| formula | system | theory | calculated widest gap in the density of states around E_F [eV] | calculated ε(lowest unoccupied) − ε(highest occupied) [eV] | experiment |
|---|---|---|---|---|---|
| ilmenite-type SnCaO₃ | gallium-for-tin substitution (GaSn), Ga doping level: 25% | GGA-PBEsol | 3.171 | 0.000 | undoped SnCaO3 (R-3): band gap = 4.4 eV (powder, optical absorption) |